DFT (PBEsol) predicts that Ga6 S2 Se3 (space group No. 12) has a V/N of 19 Å3/atom.
DFT-LDA gives Cd2 Se1 Te1 (space group No. 31) a V/N of 30 Å3/atom.
r2SCAN meta-GGA gives B4 Mo3 Nb4 W1 (space group No. 8) a V/N of 13 Å3/atom.
WC gives Au2 Bi1 Sn1 (space group No. 59) a V/N of 24 Å3/atom.
HSE06 hybrid DFT predicts that O5 Sc2 Sr2 (space group No. 12) has a V/N of 15 Å3/atom.
SevenNet-0 (machine-learned potential) gives Al2 Ca1 Pd4 Y1 (space group No. 187) a V/N of 19 Å3/atom.
SevenNet-0 (machine-learned potential) predicts that Bi2 O6 Sc1 Y1 (space group No. 1) has a V/N of 16 Å3/atom.
DFT (PBEsol) gives TiTa (space group Cmmm) a V/N of 17 Å3/atom.
Experiment gives NaInSe2 (R-3m) a volume of 23.79 Å³/atom (diffraction). r2SCAN meta-GGA predicts that NaInSe2 (space group R-3m) has a V/N of 24 Å3/atom.
HSE06 hybrid DFT predicts that B4 C4 La1 (space group No. 187) has a V/N of 13 Å3/atom.
MACE-MPA-0 (machine-learned potential) predicts that Ba1 In3 Pt1 (space group No. 129) has a V/N of 28 Å3/atom.
DFT (PBEsol) predicts that InGa6N4Sb3 (space group Cm) has a V/N of 18 Å3/atom.
DFT (PBEsol) predicts that CaMn2Bi2 (space group P21/m) (remark: not the ground state) has a V/N of 23 Å3/atom.
Measurements on Mo3Pt (Pm-3n) find a volume of 15.50 Å³/atom (diffraction). MACE-MPA-0 (machine-learned potential) gives Cr3Si-type Mo$_{3}$Pt a V/N of 16 Å3/atom.
PET-OMat-S (machine-learned potential) gives Ge3 Si5 Ti4 (space group No. 8) a V/N of 15 Å3/atom.
HSE06 hybrid DFT predicts that Sr2Ca2Pt2Pd (space group R3m) has a V/N of 27 Å3/atom.